Relaxed structures from a DFT study of Ir on W's site in WO3 (P21/c)

They can include metastable forms and reference structures, such as a clean host or a free molecule. Learned potentials proposed many of the starting structures, and made any amorphous part.

A periodic cell (1 Ir, 48 O and 15 W atoms, charge -3), relaxed in DD-RSH-CAM with forces of up to 0.19 eV/Å left:
64
Lattice="0 -10.3897 0 10.5708 0 0.0118 5.0934 -5.1948 7.7434" pbc="T T T"
O 4.051 -6.62 0.008
O 6.589 -3.801 0.014
O 3.964 -1.493 0.013
O 9.271 -1.502 0.017
W 6.569 -9.13 1.655
W 1.277 -3.939 1.655
O 2.569 -10.528 1.833
O 7.766 -10.498 1.762
O 10.387 -10.354 1.822
O 5.151 -10.27 1.769
Ir 1.284 -9.088 1.819
O 2.487 -5.294 1.767
O 10.407 -5.082 1.771
W 6.559 -3.89 1.774
O 7.756 -5.304 1.92
O 5.112 -5.067 1.898
O 2.752 -7.843 2.001
O 10.555 -7.666 1.981
O 7.955 -7.91 2.075
O 5.381 -7.674 2.086
O 2.691 -2.735 2.081
O 7.981 -2.705 2.058
O 5.355 -2.471 2.051
O 10.643 -2.534 2.096
W 3.859 -11.682 2.169
W 9.267 -11.672 2.163
W 3.93 -6.551 2.195
W 9.218 -6.538 2.183
O 6.498 -9.306 3.842
O 11.782 -9.175 3.843
O 11.778 -4.131 3.849
O 3.92 -11.508 3.913
O 9.147 -11.502 3.898
O 9.245 -6.36 3.924
O 3.827 -6.346 3.933
O 6.49 -4.002 3.975
W 6.456 -8.987 5.537
W 11.737 -3.798 5.544
O 10.245 -13.178 5.637
O 12.908 -12.851 5.622
W 11.753 -9.031 5.571
O 4.956 -7.988 5.631
O 7.635 -7.66 5.63
O 4.914 -13.148 5.728
O 7.669 -12.808 5.709
O 10.241 -8.002 5.716
O 12.909 -7.667 5.729
W 6.467 -14.191 5.768
O 10.593 -10.574 5.88
O 13.18 -10.281 5.872
O 5.28 -5.394 5.933
O 7.953 -5.11 5.901
W 9.105 -11.599 6.038
W 14.44 -11.616 6.037
O 5.306 -10.545 5.978
O 7.913 -10.244 5.956
W 9.162 -6.419 6.043
W 14.395 -6.407 6.045
O 10.616 -5.371 5.987
O 13.189 -5.067 5.967
O 6.444 -14.171 7.603
O 11.684 -14.074 7.68
O 6.401 -8.885 7.68
O 14.268 -11.807 7.75

A periodic cell (1 Ir, 48 O and 15 W atoms, charge +2, net moment 3 μB), relaxed in HSE06 with forces of up to 0.20 eV/Å left:
64
Lattice="0 -10.3897 0 10.5708 0 0.0118 5.0934 -5.1948 7.7434" pbc="T T T"
O 4.067 -1.612 0.035
O 1.298 -8.677 0.107
O 3.9 -6.78 0.057
O 9.315 -6.784 0.056
O 9.242 -1.521 0.074
O 2.465 -10.552 1.495
O 7.712 -5.356 1.643
W 1.214 -3.971 1.646
W 6.596 -3.969 1.626
O 5.045 -10.231 1.707
W 6.523 -9.161 1.657
O 5.035 -4.994 1.697
O 10.298 -4.986 1.729
O 7.796 -10.496 1.752
O 10.463 -10.151 1.803
Ir 1.28 -9.014 1.809
O 2.42 -5.35 1.763
O 8.008 -7.923 2.126
O 5.388 -7.613 2.089
O 2.729 -2.698 2.085
O 10.709 -2.369 2.089
W 4.002 -11.824 2.202
W 9.176 -11.784 2.204
O 2.73 -7.995 2.2
O 10.709 -7.548 2.247
W 9.186 -6.564 2.215
W 3.981 -6.456 2.172
O 8.038 -2.783 2.171
O 5.475 -2.446 2.213
O 11.839 -9.407 3.796
O 6.469 -9.339 3.804
O 6.508 -4.264 3.78
O 11.759 -4.117 3.8
O 3.859 -11.421 3.882
O 9.191 -11.425 3.901
O 3.928 -6.207 3.884
O 9.077 -6.177 3.906
W 6.45 -9.007 5.514
W 11.762 -9.009 5.525
O 10.284 -7.96 5.544
W 6.478 -3.849 5.456
W 11.738 -3.809 5.512
O 5.007 -13.173 5.587
O 10.258 -13.142 5.623
O 7.67 -12.908 5.552
O 12.962 -12.89 5.604
O 4.973 -7.935 5.613
O 7.67 -7.686 5.598
O 12.963 -7.695 5.577
O 5.278 -10.54 5.983
O 7.868 -10.313 5.967
O 13.157 -10.314 6.035
O 10.56 -5.345 5.977
O 13.162 -5.116 5.966
W 9.122 -11.61 6.09
W 14.418 -11.625 6.094
O 10.558 -10.53 6.056
W 9.123 -6.42 6.082
W 14.427 -6.4 6.104
O 5.296 -5.317 6.073
O 7.859 -5.095 6.099
O 11.69 -14.052 7.699
O 6.398 -8.861 7.684
O 11.692 -8.776 7.682

A periodic cell (1 Ir, 48 O and 15 W atoms, charge +1, net moment 4 μB), relaxed in HSE06 with forces of up to 0.14 eV/Å left:
64
Lattice="0 -10.3897 0 10.5708 0 0.0118 5.0934 -5.1948 7.7434" pbc="T T T"
O 4.062 -1.598 0.045
O 9.16 -1.605 0.042
O 1.35 -8.69 0.098
O 3.919 -6.766 0.053
O 9.298 -6.767 0.066
O 2.471 -10.524 1.587
O 10.411 -10.251 1.607
W 6.538 -4.009 1.635
O 5.045 -10.201 1.726
W 6.536 -9.13 1.671
O 7.712 -5.365 1.686
O 5.034 -4.992 1.663
O 10.322 -4.992 1.742
W 1.233 -3.957 1.655
O 7.781 -10.507 1.758
Ir 1.283 -9.068 1.827
O 2.448 -5.302 1.774
O 8.029 -7.94 2.143
O 5.443 -7.58 2.095
O 2.742 -2.684 2.102
O 10.715 -2.352 2.074
W 4.004 -11.797 2.211
W 9.143 -11.811 2.211
O 2.777 -7.919 2.236
O 10.689 -7.589 2.239
W 9.206 -6.562 2.223
W 3.927 -6.544 2.211
O 8.037 -2.812 2.215
O 5.485 -2.422 2.199
O 11.772 -9.445 3.806
O 6.473 -9.344 3.816
O 6.466 -4.261 3.837
O 11.757 -4.102 3.807
O 3.891 -11.425 3.905
O 9.185 -11.429 3.905
O 3.968 -6.172 3.911
O 9.1 -6.179 3.918
W 6.457 -9.003 5.526
W 11.754 -9.019 5.53
O 12.945 -7.693 5.525
W 6.463 -3.85 5.518
W 11.742 -3.803 5.523
O 4.977 -13.177 5.622
O 10.246 -13.157 5.633
O 7.653 -12.901 5.564
O 12.945 -12.867 5.612
O 10.269 -7.967 5.57
O 4.967 -7.946 5.609
O 7.665 -7.674 5.601
O 5.289 -10.54 6.01
O 7.871 -10.301 5.976
O 13.168 -10.3 6.022
O 10.576 -5.349 5.991
O 13.161 -5.104 5.968
W 9.117 -11.614 6.091
W 14.426 -11.62 6.101
O 10.562 -10.543 6.057
W 9.135 -6.42 6.088
W 14.413 -6.411 6.096
O 5.288 -5.332 6.142
O 7.872 -5.099 6.092
O 11.702 -14.041 7.705
O 6.406 -8.847 7.687
O 11.714 -8.787 7.688

A periodic cell (1 Ir, 48 O and 15 W atoms, charge +1, net moment 2 μB), relaxed in HSE06 with forces of up to 0.15 eV/Å left:
64
Lattice="0 -10.3897 0 10.5708 0 0.0118 5.0934 -5.1948 7.7434" pbc="T T T"
O 3.916 -6.766 0.05
O 4.059 -1.598 0.045
O 9.171 -1.586 0.045
O 1.347 -8.718 0.098
O 9.3 -6.769 0.065
O 2.479 -10.508 1.611
O 10.371 -10.19 1.645
W 6.543 -4.013 1.634
O 5.049 -10.204 1.722
W 6.532 -9.132 1.666
O 7.732 -5.357 1.694
O 5.047 -5.012 1.672
O 10.336 -4.999 1.741
W 1.234 -3.946 1.654
O 7.765 -10.507 1.759
Ir 1.256 -9.129 1.821
O 2.457 -5.289 1.771
O 8.03 -7.934 2.144
O 5.426 -7.589 2.096
O 2.741 -2.675 2.107
O 10.722 -2.338 2.07
W 4.007 -11.792 2.213
W 9.148 -11.791 2.208
O 2.745 -7.93 2.221
O 10.701 -7.61 2.224
W 3.908 -6.556 2.207
W 9.218 -6.569 2.221
O 8.034 -2.793 2.205
O 5.479 -2.431 2.197
O 11.773 -9.464 3.808
O 6.472 -9.339 3.817
O 6.474 -4.259 3.831
O 11.758 -4.1 3.809
O 3.898 -11.421 3.908
O 9.186 -11.421 3.905
O 3.95 -6.187 3.908
O 9.119 -6.187 3.917
W 6.458 -9.001 5.526
W 11.754 -9.023 5.53
O 12.944 -7.695 5.533
W 6.466 -3.85 5.51
W 11.742 -3.801 5.523
O 4.983 -13.177 5.625
O 10.245 -13.155 5.63
O 7.653 -12.899 5.565
O 12.949 -12.867 5.609
O 10.27 -7.971 5.569
O 4.967 -7.945 5.613
O 7.666 -7.672 5.6
O 5.291 -10.539 6.011
O 7.873 -10.299 5.974
O 13.17 -10.301 6.025
O 10.576 -5.347 5.993
O 13.161 -5.103 5.966
W 9.117 -11.614 6.09
W 14.429 -11.621 6.102
O 10.565 -10.545 6.057
W 9.137 -6.42 6.088
W 14.413 -6.409 6.093
O 5.289 -5.332 6.131
O 7.873 -5.097 6.095
O 11.7 -14.035 7.702
O 6.409 -8.839 7.687
O 11.711 -8.796 7.686

A periodic cell (1 Ir, 48 O and 15 W atoms, net moment 3 μB), relaxed in HSE06 with forces of up to 0.36 eV/Å left:
64
Lattice="0 -10.3897 0 10.5708 0 0.0118 5.0934 -5.1948 7.7434" pbc="T T T"
O 3.986 -6.749 0.04
O 9.219 -6.73 0.049
O 3.961 -1.585 0.03
O 9.259 -1.578 0.039
O 1.343 -8.813 0.064
W 1.257 -3.98 1.649
O 7.799 -10.485 1.735
O 5.097 -10.243 1.696
O 10.375 -10.224 1.714
W 6.535 -9.174 1.653
O 2.475 -5.338 1.738
O 5.079 -5.039 1.73
O 10.362 -5.018 1.716
W 6.5 -3.919 1.655
O 2.48 -10.553 1.767
Ir 1.247 -9.108 1.813
O 7.756 -5.276 1.774
O 5.424 -7.627 2.126
O 10.667 -7.596 2.133
O 8.028 -2.721 2.131
O 5.426 -2.415 2.094
O 10.739 -2.402 2.121
W 9.227 -11.763 2.199
W 3.853 -11.738 2.193
O 2.755 -7.937 2.15
O 8.001 -7.905 2.168
W 3.93 -6.571 2.201
W 9.165 -6.543 2.214
O 2.761 -2.777 2.161
O 6.486 -9.376 3.823
O 11.763 -9.357 3.813
O 11.765 -4.178 3.834
O 6.477 -4.142 3.842
O 3.919 -11.443 3.913
O 9.178 -11.443 3.912
O 3.91 -6.227 3.914
O 9.167 -6.198 3.929
W 6.458 -9.008 5.525
W 11.743 -9.009 5.545
W 6.462 -3.827 5.543
W 11.74 -3.811 5.537
O 10.228 -13.185 5.611
O 7.628 -12.85 5.629
O 12.923 -12.851 5.583
O 4.947 -7.985 5.596
O 10.235 -7.985 5.603
O 12.916 -7.656 5.59
O 7.633 -7.649 5.573
O 4.953 -13.191 5.676
O 5.313 -10.564 6.026
O 10.603 -10.57 6.004
O 7.915 -10.267 5.99
O 13.192 -10.266 5.973
O 5.325 -5.367 6.048
O 10.598 -5.373 6.037
O 7.902 -5.064 6.03
O 13.2 -5.079 6.004
W 9.13 -11.611 6.074
W 14.419 -11.612 6.083
W 9.13 -6.416 6.073
W 14.422 -6.412 6.079
O 11.705 -14.018 7.689
O 6.426 -8.834 7.688
O 11.683 -8.837 7.675

A periodic cell (1 Ir, 48 O and 15 W atoms, charge +2, net moment 1 μB), relaxed in DD-RSH-CAM with forces of up to 0.20 eV/Å left:
64
Lattice="0 -10.3897 0 10.5708 0 0.0118 5.0934 -5.1948 7.7434" pbc="T T T"
O 4.11 -1.531 0.021
O 9.148 -1.516 0.037
O 1.243 -8.756 0.139
O 3.834 -6.74 0.075
O 9.373 -6.731 0.054
O 2.542 -10.449 1.613
O 7.757 -5.314 1.646
W 6.65 -3.947 1.606
O 10.404 -10.253 1.704
W 6.548 -9.133 1.668
O 5.092 -4.961 1.684
W 1.232 -3.938 1.655
O 7.829 -10.472 1.838
O 5.099 -10.232 1.794
O 2.482 -5.25 1.809
O 10.363 -5.013 1.8
Ir 1.295 -9.071 1.872
O 7.975 -7.881 2.047
O 5.381 -7.592 1.998
O 2.722 -2.631 2.01
O 10.692 -2.328 2.014
W 4.045 -6.381 2.125
W 4.03 -11.816 2.204
W 9.153 -11.776 2.236
O 2.742 -7.915 2.16
W 9.225 -6.571 2.211
O 8.03 -2.772 2.179
O 5.472 -2.458 2.169
O 10.645 -7.633 2.275
O 11.795 -9.459 3.822
O 6.476 -9.242 3.814
O 3.948 -6.26 3.834
O 6.501 -4.24 3.78
O 11.749 -3.985 3.8
O 3.861 -11.495 3.882
O 9.197 -11.512 3.932
O 9.038 -6.226 3.886
W 6.46 -3.869 5.45
W 6.452 -9.002 5.521
W 11.752 -9.03 5.531
W 11.744 -3.806 5.516
O 5.066 -13.119 5.595
O 7.718 -13.005 5.614
O 10.35 -7.913 5.558
O 13.021 -7.793 5.552
O 10.323 -13.084 5.715
O 13.027 -12.969 5.685
O 5.036 -7.872 5.651
O 7.739 -7.767 5.668
O 5.205 -10.474 5.93
O 7.786 -10.398 5.914
O 10.48 -5.284 5.891
O 13.073 -5.207 5.872
O 13.088 -10.403 6.025
W 9.09 -11.622 6.099
W 14.418 -11.625 6.096
O 10.458 -10.48 6.077
W 9.111 -6.413 6.074
W 14.388 -6.42 6.095
O 5.195 -5.264 6.053
O 7.775 -5.181 6.072
O 11.704 -14.164 7.708
O 6.383 -8.917 7.694
O 11.735 -8.781 7.672

A periodic cell (1 Ir, 48 O and 15 W atoms, charge +2, net moment 3 μB), relaxed in DD-RSH-CAM with forces of up to 0.31 eV/Å left:
64
Lattice="0 -10.3897 0 10.5708 0 0.0118 5.0934 -5.1948 7.7434" pbc="T T T"
O 9.333 -6.705 0.047
O 4.092 -1.541 0.033
O 9.164 -1.524 0.037
O 1.358 -8.735 0.122
O 3.878 -6.707 0.066
O 2.489 -10.541 1.574
O 10.409 -10.231 1.605
W 6.67 -3.921 1.62
W 6.522 -9.155 1.672
O 7.753 -5.309 1.678
O 5.082 -4.937 1.71
W 1.222 -3.972 1.66
O 7.829 -10.453 1.818
O 5.068 -10.236 1.786
Ir 1.292 -9.066 1.841
O 2.436 -5.338 1.814
O 10.336 -5.003 1.805
O 5.347 -7.605 2.013
O 2.722 -2.691 2.029
O 10.689 -2.353 2.024
O 7.954 -7.873 2.058
W 4.053 -6.349 2.147
W 4.004 -11.84 2.198
W 9.184 -11.756 2.209
O 10.657 -7.604 2.22
W 9.201 -6.582 2.218
O 8.019 -2.738 2.174
O 5.463 -2.455 2.162
O 2.803 -7.999 2.288
O 11.756 -9.422 3.799
O 6.467 -9.247 3.809
O 6.502 -4.209 3.793
O 11.755 -4.023 3.809
O 3.851 -11.512 3.877
O 9.229 -11.465 3.895
O 9.056 -6.256 3.903
O 3.952 -6.211 3.855
W 6.45 -9.008 5.519
W 11.756 -9.023 5.512
W 6.475 -3.852 5.468
W 11.74 -3.811 5.522
O 5.073 -13.114 5.629
O 7.737 -12.99 5.603
O 10.349 -7.907 5.585
O 13.021 -7.781 5.553
O 10.325 -13.076 5.687
O 13.025 -12.97 5.681
O 5.041 -7.873 5.653
O 7.734 -7.771 5.675
O 5.202 -10.476 5.924
O 7.792 -10.397 5.904
O 10.479 -5.281 5.917
O 13.076 -5.198 5.902
O 13.084 -10.391 5.983
W 9.106 -11.611 6.098
W 14.408 -11.623 6.087
O 10.476 -10.468 6.053
W 9.113 -6.421 6.081
W 14.397 -6.41 6.091
O 5.203 -5.259 6.063
O 7.784 -5.182 6.064
O 11.677 -14.147 7.714
O 6.387 -8.946 7.702
O 11.747 -8.793 7.681

A periodic cell (1 Ir, 48 O and 15 W atoms, charge +1, net moment 2 μB), relaxed in DD-RSH-CAM with forces of up to 0.23 eV/Å left:
64
Lattice="0 -10.3897 0 10.5708 0 0.0118 5.0934 -5.1948 7.7434" pbc="T T T"
O 3.91 -6.696 0.049
O 4.063 -1.514 0.037
O 9.138 -1.536 0.03
O 1.337 -8.777 0.11
O 9.304 -6.688 0.052
O 10.361 -10.234 1.609
W 6.54 -4.034 1.626
O 2.505 -10.467 1.705
W 6.544 -9.137 1.678
O 7.752 -5.333 1.731
O 5.071 -5.029 1.702
W 1.251 -3.955 1.667
O 7.794 -10.481 1.821
O 5.084 -10.228 1.785
Ir 1.29 -9.089 1.841
O 2.483 -5.258 1.829
O 10.368 -5.003 1.797
O 2.729 -2.643 2.046
O 10.692 -2.331 2.007
O 8.01 -7.905 2.085
O 5.418 -7.606 2.05
O 5.463 -2.456 2.137
W 4.023 -11.809 2.204
W 9.125 -11.832 2.208
O 2.76 -7.879 2.196
O 10.664 -7.618 2.173
W 3.928 -6.561 2.219
W 9.217 -6.57 2.213
O 8.006 -2.794 2.168
O 11.745 -9.391 3.813
O 6.471 -9.26 3.833
O 6.465 -4.197 3.826
O 11.754 -4.008 3.818
O 3.91 -11.504 3.897
O 9.185 -11.509 3.897
O 9.115 -6.255 3.907
O 3.975 -6.238 3.916
W 6.462 -8.993 5.538
W 11.754 -9.023 5.53
W 6.463 -3.854 5.503
W 11.742 -3.793 5.531
O 7.688 -12.956 5.629
O 10.315 -7.928 5.616
O 12.986 -7.747 5.569
O 5.029 -13.136 5.66
O 10.289 -13.115 5.689
O 12.99 -12.923 5.677
O 5.019 -7.9 5.673
O 7.713 -7.725 5.659
O 7.824 -10.354 5.922
O 10.527 -5.305 5.939
O 13.114 -5.154 5.907
O 5.24 -10.494 5.963
O 10.508 -10.505 6.013
O 13.124 -10.356 5.956
O 7.826 -5.151 6.03
W 9.107 -11.61 6.091
W 14.428 -11.613 6.09
W 9.135 -6.413 6.08
W 14.4 -6.403 6.088
O 5.239 -5.284 6.105
O 11.7 -14.119 7.717
O 6.417 -8.915 7.704
O 11.712 -8.867 7.684

A periodic cell (1 Ir, 48 O and 15 W atoms, charge +1, net moment 4 μB), relaxed in DD-RSH-CAM with forces of up to 0.20 eV/Å left:
64
Lattice="0 -10.3897 0 10.5708 0 0.0118 5.0934 -5.1948 7.7434" pbc="T T T"
O 3.912 -6.693 0.045
O 4.068 -1.522 0.037
O 9.144 -1.536 0.032
O 1.345 -8.76 0.111
O 9.301 -6.688 0.054
O 10.402 -10.272 1.634
W 6.545 -4.027 1.62
O 2.511 -10.484 1.672
W 6.541 -9.137 1.68
O 7.75 -5.328 1.726
O 5.074 -5.029 1.69
W 1.243 -3.958 1.667
O 7.808 -10.475 1.82
O 5.08 -10.233 1.784
Ir 1.279 -9.057 1.834
O 2.486 -5.254 1.834
O 10.366 -5.013 1.798
O 5.411 -7.613 2.049
O 2.719 -2.638 2.045
O 10.681 -2.364 2.021
O 7.994 -7.9 2.087
O 5.461 -2.465 2.144
W 4.023 -11.818 2.205
W 9.132 -11.827 2.21
O 2.752 -7.869 2.193
O 10.641 -7.608 2.183
W 3.933 -6.551 2.215
W 9.204 -6.564 2.22
O 7.997 -2.785 2.166
O 11.76 -9.369 3.806
O 6.47 -9.263 3.833
O 6.461 -4.199 3.825
O 11.754 -4.016 3.821
O 3.91 -11.512 3.896
O 9.186 -11.511 3.901
O 3.983 -6.234 3.912
O 9.1 -6.249 3.915
W 6.462 -8.997 5.539
W 11.758 -9.018 5.528
W 6.465 -3.852 5.503
W 11.744 -3.796 5.533
O 7.693 -12.957 5.621
O 10.32 -7.923 5.613
O 12.99 -7.744 5.569
O 5.031 -13.135 5.664
O 10.295 -13.114 5.692
O 12.992 -12.925 5.677
O 5.02 -7.9 5.672
O 7.714 -7.729 5.663
O 7.822 -10.357 5.921
O 10.523 -5.304 5.942
O 13.115 -5.156 5.907
O 5.237 -10.495 5.962
O 10.508 -10.5 6.005
O 13.123 -10.356 5.957
O 7.823 -5.151 6.033
W 9.11 -11.609 6.087
W 14.425 -11.614 6.092
W 9.133 -6.414 6.081
W 14.405 -6.403 6.091
O 5.239 -5.282 6.106
O 11.698 -14.123 7.719
O 6.411 -8.923 7.704
O 11.717 -8.861 7.677

A periodic cell (48 O and 16 W atoms), relaxed in DD-RSH-CAM with forces of up to 0.17 eV/Å left:
64
Lattice="0 -10.3897 0 10.5708 0 0.0118 5.0934 -5.1948 7.7434" pbc="T T T"
O 3.995 -6.684 0.039
O 9.271 -6.708 0.038
O 3.98 -1.507 0.034
O 9.28 -1.492 0.043
O 5.127 -10.256 1.748
W 1.26 -9.166 1.66
W 6.546 -9.171 1.663
W 1.267 -3.977 1.659
W 6.554 -3.971 1.663
O 2.53 -10.437 1.768
O 7.817 -10.44 1.784
O 10.415 -10.263 1.777
O 2.546 -5.24 1.779
O 7.828 -5.243 1.769
O 5.141 -5.061 1.772
O 10.43 -5.076 1.753
O 2.697 -7.86 2.09
O 7.98 -7.86 2.112
O 10.667 -7.651 2.115
O 5.384 -7.645 2.101
O 2.685 -2.659 2.109
O 7.971 -2.661 2.089
O 5.374 -2.452 2.101
O 10.658 -2.464 2.11
W 3.927 -11.769 2.203
W 9.217 -11.771 2.209
W 3.931 -6.573 2.202
W 9.211 -6.574 2.209
O 6.489 -9.301 3.836
O 11.794 -9.292 3.843
O 6.514 -4.096 3.834
O 11.776 -4.112 3.844
O 3.897 -11.456 3.899
O 9.174 -11.478 3.908
O 3.891 -6.283 3.903
O 9.179 -6.261 3.905
W 6.474 -9.007 5.536
W 11.756 -8.997 5.542
W 6.471 -3.802 5.532
W 11.758 -3.811 5.542
O 5.017 -13.111 5.628
O 12.99 -12.91 5.633
O 5.018 -7.919 5.647
O 10.303 -7.915 5.639
O 7.705 -7.715 5.63
O 10.303 -13.113 5.652
O 7.705 -12.909 5.654
O 12.99 -7.713 5.654
O 5.251 -10.498 5.983
O 10.536 -10.497 5.973
O 7.85 -10.333 5.956
O 13.134 -10.332 5.974
O 5.255 -5.302 5.969
O 10.536 -5.304 5.991
O 7.848 -5.136 5.966
O 13.138 -5.136 5.964
W 9.139 -11.604 6.08
W 14.414 -11.601 6.083
W 9.128 -6.407 6.079
W 14.425 -6.409 6.084
O 6.39 -14.071 7.702
O 11.701 -14.066 7.708
O 6.418 -8.873 7.704
O 11.684 -8.877 7.705
